We ran SevenNet-l3i5 (machine-learned potential) on NbW6Mo in P4/mmm (remark: without LO-TO splitting) and found that its highest-frequency Γ mode without LO–TO splitting is 197 cm-1.
We ran DD-RSH-CAM on B6NP5 in Pmm2 (+1.5% biaxial strain in the (001) plane) and found that its absorption edge at α = 10 μm⁻¹ is 4.162 eV, its reflectance (589 nm) is 24.90 %, its refractive index at a wavelength of 589 nm is 2.992, its 589 nm extinction coefficient is 0.019, its refractive index at a wavelength of 193 nm is 4.518 and its 193 nm extinction coefficient is 1.950.
We ran PET-OMat-S (machine-learned potential) on ErCuGe in P63/mmc (remark: without LO-TO splitting) and found that its highest-frequency Γ mode without LO–TO splitting is 240 cm-1.
When tetragonal CrFe<sub>5</sub>Al<sub>2</sub> in I4/mmm is calculated with r2SCAN meta-GGA (remark: doubtful: it relaxed to a cell whose proportions differ from the given one's by over 8%; without LO-TO splitting), the highest-frequency Γ mode without LO–TO splitting is 353 cm-1.
Experiment gives unstrained Ni0.5Pt0.5 (alloy, Fm-3m) an ordered moment of 0.28 μB (for Ni, magnetic diffuse neutron scattering). We ran DFT (PBEsol) on CuAu-type NiPt (strained +1.5% in shear between [001] and [100]) and found that its mean density of states in a window of roughly ±0.2 eV centred on E<sub>F</sub> is 1.585 states/eV per atom, its mean Fermi velocity ⟨v<sub>F</sub>⟩ is 3.059 10⁵ m/s, its spin polarisation of the electronic states near the Fermi level is -37.16 %, its highest spin magnetic moment among all atomic sites is 0.632 μB, its strain energy is 1.265 meV/atom and its shear stress component is 2.054 GPa.
Measurements on CuInS2 (chalcopyrite, I-42d) at ambient pressure find a band gap of 1.5 eV (298 K). We ran HSE06 hybrid DFT on chalcopyrite CuInS<sub>2</sub> (at 1.5 GPa) and found that its calculated band gap is 1.39 eV.
We ran DFT (PBEsol) on orthorhombic ordered Rb<sub>0.8</sub>K<sub>0.2</sub>I in Immm and found that its hole effective mass (harmonic mean over directions) is 1.049 m₀, its modulus of rigidity (Hill average) is 5.40 GPa, its Hill-averaged Young's modulus is 13.95 GPa, its polycrystalline Poisson's ratio ν (Hill average) is 0.292 and its v<sub>L</sub> (polycrystal) is 2.278 km s⁻¹.
We ran DFT (PBEsol) on trigonal Ba<sub>3</sub>Mn<sub>2</sub>FeO<sub>9</sub> in P3m1 ((0001)-plane biaxial strain: +0.75%) and found that its mean atomic volume is 11.9 Å³ per atom.
When orthorhombic AgTlMnTe<sub>2</sub> in F222 (at 1.5 GPa) is calculated with HSE06 hybrid DFT, the calculated band gap is 1.43 eV.
We ran HSE06 hybrid DFT on monoclinic ZrCrSe<sub>4</sub> in P2/m and found that its net magnetic moment μ is 0.41 Bohr magnetons per atom.
When vacancy-ordered double perovskite Cs<sub>2</sub>HfBr<sub>6</sub> (in the unit cell of Cs<sub>2</sub>PoBr<sub>6</sub>) is calculated with DD-PBE0, the calculated lowest direct band-gap energy E<sub>dir</sub> is 5.868 eV.
When monoclinic ordered NaInS<sub>1.5</sub>Te<sub>0.5</sub> in C2 is calculated with PET-OMat-S (machine-learned potential) (remark: without LO-TO splitting), the highest-frequency Γ mode without LO–TO splitting is 303 cm-1.
We ran r2SCAN meta-GGA on rhombohedral In<sub>2</sub>B<sub>2</sub>Al<sub>3</sub>P<sub>7</sub> in R3m and found that its calculated lowest direct band-gap energy E<sub>dir</sub> is 0.434 eV.
We ran MACE-MPA-0 (machine-learned potential) on tetragonal MgHf<sub>4</sub>N<sub>5</sub> in I4/m and found that its elastic stiffness coefficient c<sub>44</sub> is 130.3 GPa, its polycrystalline Poisson's ratio ν (Hill average) is 0.261, its v<sub>L</sub> (polycrystal) is 5.959 km s⁻¹, its polycrystalline transverse sound velocity is 3.388 km s⁻¹ and its Debye temperature (elastic) is 498.9 K.
We ran DFT (PBEsol) on monoclinic HgAsP in C2 and found that its cell parameter a is 7.031 angstrom, its unit-cell parameter b is 5.533 angstrom, its cell length c is 6.803 angstrom, its density is 7.950 g/cc, its mean NN distance is 2.485 angstrom and its conventional unit-cell parameter β is 104.6 deg.
When ScCu3P2 in P-3m1 is calculated with PET-OMat-S (machine-learned potential), the mean atomic volume is 14.0 Å³ per atom.
We ran DFT-LDA on Cr2NiPt5 in I4/mmm and found that its net magnetic moment μ is 0.64 Bohr magnetons per atom.
Experiment gives GeAsS3 (amorphous) a refractive index of 2.35 (at 632.8 nm, before light exposure, film under 100 nm thick, spectrophotometry). We ran r²SCAN+rVV10 on monoclinic GeAsS<sub>3</sub> in C2/m (in the unit cell of SiAsS<sub>3</sub>) and found that its absorption edge at α = 10 μm⁻¹ is 2.235 eV, its reflectance (589 nm) is 36.74 %, its refractive index at a wavelength of 589 nm is 4.069, its refractive index at a wavelength of 193 nm is 1.512 and its 193 nm extinction coefficient is 1.794.
When hexagonal Zr<sub>6</sub>SiAs<sub>2</sub> in P-62m (in the unit cell of Zr<sub>6</sub>SiSb<sub>2</sub>) is calculated with BEEF-vdW, the mean density of states in a window of roughly ±0.2 eV centred on E<sub>F</sub> is 0.453 states/eV per atom.
We ran rVV10 on triclinic C<sub>10</sub>H<sub>5</sub>ClSe<sub>3</sub> in P-1 and found that its hole effective mass (harmonic mean over directions) is 1.613 m₀.
When tetragonal NbMoW<sub>2</sub>Ru<sub>4</sub>Co<sub>8</sub> in I4mm (at 5 GPa) is calculated with DFT (PBEsol), the mean atomic volume is 12.0 Å³ per atom.
When tetragonal CaC<sub>2</sub> in I4/mmm (biaxially strained by -3.6% in the (110) plane, cell otherwise fixed) is calculated with DFT (PBEsol), the static dielectric constant κ is 10.1.
We ran HSE06 hybrid DFT on orthorhombic Mg<sub>3</sub>TeSe<sub>2</sub> in Immm ((010)-plane biaxial strain: -2%) and found that its CBM effective mass is 0.26 m₀.
When La3FeSn in P4mm is calculated with DFT (PBEsol), the formation energy is -0.41 eV atom⁻¹.
When rhombohedral Ba<sub>4</sub>Pd<sub>2</sub>Au in R-3m is calculated with DFT (PBEsol), the mean atomic volume is 31.8 Å³ per atom.
We ran PBEsol+DMFT on tetragonal LiNbIrAl in P4/nmm and found that its long-time d-shell moment in the paramagnet (maximum over sites) is 0.087 μB, its max. d-shell μ<sub>inst</sub> is 1.737 μB and its quasiparticle mass enhancement 1/Z is 1.058.
When monoclinic Sn<sub>2</sub>Cd<sub>3</sub>STe<sub>4</sub> in C2/m is calculated with SevenNet-l3i5 (machine-learned potential), the compression modulus is 24 GPa.
When tetragonal ordered Ca<sub>3</sub>Sn<sub>0.5</sub>Si<sub>0.5</sub>O in P4/mmm is calculated with HSE06 hybrid DFT (remark: doubtful: it includes the strain energy of another functional's geometry), the formation energy is -1.59 eV atom⁻¹.
When orthorhombic Zn<sub>3</sub>STe<sub>2</sub> in C222 is calculated with r2SCAN meta-GGA, the mean atomic volume is 23.1 Å³ per atom.
We ran TASK on hexagonal NaZnAs in P6<sub>3</sub>/mmc and found that its hole effective mass (harmonic mean over directions) is 0.192 m₀.
When Zr5CdPb3 in P63/mcm is calculated with WC, the calculated band gap is 0.00 eV.
When tetragonal SmScSi in I4/mmm ((100)-plane biaxial strain: -1.2%) is calculated with DFT (PBEsol), the calculated band gap is 0.00 eV.